Calculated properties

[PBEsol] Ru₃WO₈ (space group R3̄): density of states within about 0.4 eV of the Fermi energy = 0.618 states/eV per atom
[PW91] FeGe₂ (space group Fmmm), under biaxial strain of +2% in the (110) plane (remark: doubtful: the run may have ended in a false, metastable or unconverged electronic or spin state): density of states within about 0.4 eV of the Fermi energy = 0.489 states/eV per atom, maximum atom-resolved spin moment = 1.349 μB [lab value: unstrained FeGe2 (tetragonal Al2Cu type, I4/mcm): ordered moment = 1.2 μB (for Fe)]
[r2SCAN] AuAgSb (space group P4/nmm): density of states within about 0.4 eV of the Fermi energy = 0.344 states/eV per atom
[PBE] Co3PtSi4 (space group R3): stiffness matrix element C33 = 351.8 GPa, stiffness matrix element C44 = 78.31 GPa
[PBE] TaWS2Se2 (space group P-6m2): density of states within about 0.2 eV of the Fermi energy = 0.448 states/eV per atom
[GW (G₀W₀@PBE)] Al₃ScO₆ (space group R3): calculated min. direct gap = 7.958 eV
[B3LYP] PbS (space group Fm3̄m), cell parameters taken from PbSe: calculated min. direct gap = 1.831 eV [lab value: unstrained PbS (rocksalt, Fm-3m): smallest direct gap = 0.41 eV (300 K)]
[PW91] Ru (space group Fm-3m): mean atomic volume = 13.9 Å^3/atom [lab value: Ru (P63/mmc): volume = 13.57 Å³/atom (diffraction)]
[vdW-DF-C09] cubic perovskite PbSnO3 (space group Pm-3m), +1% uniaxial strain along [001] (remark: doubtful): orientationally averaged effective hole mass (harmonic average) = 1.520 m₀
[PBE] MnGa4 (space group Im-3m), -1.5% uniaxial strain along [111]: maximum atom-resolved spin moment = 1.182 μB, strain energy per atom = 1.951 meV atom⁻¹, uniaxial stress (tension positive) = -2.436 GPa [lab value: MnGa4 (Im-3m): ordered moment = 0.8 μB (for Mn, at 1.5 K, by neutron powder diffraction, on a polycrystal)]
[PBE] 2H-InAgO₂ (space group P6₃/mmc), under biaxial strain of -2% in the (0001) plane (remark: doubtful: the gap is so narrow that the bands may be inverted): orientationally averaged effective hole mass (harmonic average) = 1.181 m₀
[PBEsol+U] V2O5, sheet, +0.75% biaxial strain in its plane: E_vac − E_VBM = 8.71 eV
[HSE06] CoLi₂Cl₄ (space group Cmmm), under biaxial strain of -4.5% in the (001) plane: total magnetic moment per atom = 0.43 μB per atom [lab value: unstrained CoLi2Cl4 (Cmmm): saturation moment per atom = 0.34 μB (powder, in a saturating field, 2.5 K, SQUID magnetisation at 70 kOe)]
[r2SCAN] InAgAsCl (space group P3m1), under biaxial strain of -2% in the (0001) plane: lowest zone-center optical phonon frequency (negative if imaginary) = 23.84 cm⁻¹
[SCAN] TiAlSnLaO₆ (space group F4̄3m), +2% axial strain in the [111] direction: mean atomic volume = 11.6 Å^3/atom
[r2SCAN] InGaP2 (space group R-3m): crystal density = 5.468 g/cm^3, mean NN distance = 2.618 Å, lattice parameter a = 3.751 Å, unit-cell edge length c = 18.43 Å, average of the 6 shortest interatomic distances from the P site = 2.657 Å